Computed values

β-P₄Ru by PBE0@PBE => computed Eg^dir 2.764 eV; vs observed: band gap 0.64 eV (h, triclinic, powder, 400 to 550 K, thermal gap, twice the resistivity activation energy, resistivity vs temperature)
CdSe, (110) surface slab, about 9 Å thick by HSE06@PBE => computed Eg^dir 2.155 eV
anticotunnite Na₂S by HSE06@PBE => computed Eg^dir 3.229 eV
3R-MoSe2 (R3m), sheet, 2 layers by LDA => computed Eg^dir 1.485 eV; vs observed: bulk MoSe2 (P63/mmc): smallest direct gap 1.54 eV (spectroscopic ellipsometry)
zuktamrurite (FeP₂) by PBEsol => computed Eg^dir 0.660 eV
GaAlO3 (R3c), (11-20) surface, 9.9 Å film by HSE06@PBE => computed Eg^dir 3.793 eV; vs observed: GaAlO3 (alloy, R-3c): band gap 6.45 eV (film, XPS energy-loss onset)
rhombohedral Bi₂GeTe₄ (R3m) by HSE06 (remark: doubtful: the step to a band edge, which was taken from another method's bands, may not hold here) => computed Eg^dir 0.490 eV; vs observed: Bi2GeTe4 (alloy, R-3m): band gap 0.18 eV (10 K, photon-energy-dependent ARPES)
Cd2SeTe (P3m1), (11-20) surface, 11.1 Å film by PBE => computed Eg^dir 1.311 eV
alpha-GeS, two-dimensional structure, 1 layer by LDA => computed Eg^dir 1.640 eV; vs observed: bulk GeS (Pnma): smallest direct gap 1.6 eV (single crystal, room-temperature absorption)
thortveitite-type O₇V₂Zn₂, (110) slab, 5.0 Å film by PBEsol => computed Eg^dir 2.488 eV
SnSSe (P63mc), sheet, 1 layer by PBE+D3(BJ) => computed Eg^dir 1.374 eV
rutile TiO2 (P42/mnm), (001) surface, 8.9 Å film by HSE06 => computed Eg^dir 4.042 eV; vs observed: bulk TiO2 (rutile, P42/mnm): smallest direct gap 3.2 eV
monoclinic Mg₅Se₂Te₃ (C2/m) by PBEsol+D3 => computed Eg^dir 0.929 eV
orthorhombic BrIn (Cmcm), two-dimensional structure, 1 layer by rev-vdW-DF2 => computed Eg^dir 2.565 eV; vs observed: bulk BrIn (Cmcm): smallest direct gap 2.33 eV (2 K, polarised reflection)
orthorhombic Ge₂SSe (Pmc2₁), two-dimensional structure, 1 layer by HSE06@PBE => computed Eg^dir 1.891 eV; vs observed: bulk Ge2SSe (alloy, Pnma): smallest direct gap 1.38 eV (polarised absorption and photoreflectance)
zinc-blende OZn, (110) slab, 11.3 Å film by PBE0@PBE => computed Eg^dir 3.439 eV; vs observed: bulk OZn (zinc blende, F-43m): band gap 3.27 eV
beta-Ga2O3 (C2/m), (001) surface, 5.6 Å film by PBEsol => computed Eg^dir 1.440 eV; vs observed: bulk Ga2O3 (β, C2/m): smallest direct gap 4.9 eV (ARPES)
trigonal AlInSb₂ (P3m1), (112̄0) slab, 4.5 Å film by PBE0@PBE => computed Eg^dir 2.733 eV
tetragonal HfSe₄Zr (I4̄m2) by r2SCAN => computed Eg^dir 0.385 eV
tetragonal O₄TiZr (I4̄m2) by HSEsol => computed Eg^dir 3.937 eV; vs observed: O4TiZr (alloy, Pbcn): band gap 3.65 eV (diffuse reflectance at room temperature)
rhombohedral Bi2Te3 (R-3m) by r2SCAN+D3(BJ) => computed Eg^dir 0.679 eV; vs observed: smallest direct gap 0.18 eV
hexagonal La2O2S (P-3m1) by PBEsol => computed Eg^dir 3.184 eV
MgTaNbO6 (P42nm) by HSE06@PBE => computed Eg^dir 4.365 eV
rhombohedral Al₂CTe (R3m), (112̄0) slab, 11.0 Å film by PBE => computed Eg^dir 0.649 eV